Simulation summary

We ran DFT-HSE06 on sodium sulfide [P21/m] and found that its calculated energy gap is 3.09 eV.
We ran DFT-HSE06 on SrAlTaO5 [Cmme] and found that its calculated energy gap is 5.39 eV.
We ran DFT-HSE06 on BaSnS2 [P21/c] and found that its calculated energy gap is 2.33 eV. Experimentally, BaSnS2 (P21/c) has a band gap of 2.4 eV (monoclinic).
When MoSeBr3 [C2/m] is calculated with r2SCAN+rVV10, the calculated energy gap is 0.86 eV.
When Gd2Pt2Pb [P4/mbm] is calculated with DFT-r2SCAN, the calculated energy gap is 0.00 eV.
When Li2Sr3Zn2P4 [P-3m1] is calculated with r2SCANh, the calculated energy gap is 1.28 eV.
We ran DFT-r2SCAN on Cs3YF6 [P-1] and found that its calculated energy gap is 6.95 eV.
We ran DFT-r2SCAN on copper germanate [P2/m] and found that its calculated energy gap is 0.94 eV. In experiments on CuGeO3 (orthorhombic chain germanate, Pmma), the band gap is 3.5 eV (optical absorption).
When LiBaSb [F-43m] is calculated with DFT-HSE06, the calculated energy gap is 2.10 eV.
When Ac2O2Te [I4/mmm] is calculated with an optimally tuned hybrid with spin-orbit coupling, the calculated energy gap is 3.19 eV.
When PH2Cl [Pnma] is calculated with r2SCAN+D4, the calculated energy gap is 4.08 eV.
We ran DFT-HSE06 on Mg2ZrBr6 [R3m] and found that its calculated energy gap is 1.59 eV.
We ran DFT-r2SCAN on CsAuSb [Cmcm] and found that its calculated energy gap is 0.96 eV.
When LiNiF4 [Cmc21] is calculated with r2SCAN+U, the calculated energy gap is 0.96 eV.
We ran DFT-HSE06 on Tl2PdSe2 [Pbam] and found that its calculated energy gap is 0.13 eV.
We ran DFT-HSE06 on silver chromium disulfide [R3m] and found that its calculated energy gap is 2.04 eV.
When strontium lanthanum gallate [I4mm] is calculated with DFT-HSE06, the calculated energy gap is 4.77 eV.
We ran DFT-r2SCAN on KAcF4 [P-6] and found that its calculated energy gap is 7.68 eV.
When Mg2NbN3 [C2/m] is calculated with DFT-HSE06, the calculated energy gap is 1.84 eV.
We ran DFT-r2SCAN on MnFe2GaN4 [I-42m] and found that its calculated energy gap is 0.00 eV.
When Ba2NiWO6 [P-3m1] is calculated with r2SCAN+U, the calculated energy gap is 3.10 eV. Measurements on Ba2NiWO6 (Fm-3m) find a band gap of 3.2 eV (powder, UV-visible diffuse reflectance).
We ran r2SCAN+rVV10 on CsKPt3Se4 [Fdd2] and found that its calculated energy gap is 1.50 eV.
We ran DFT-HSE06 on Rb2NiAs2 [Cmcm] and found that its calculated energy gap is 0.00 eV.
When TlLuF6 [P-6] (start: r²SCAN) is calculated with GW (G0W0 from r2SCAN), the calculated energy gap is 6.57 eV.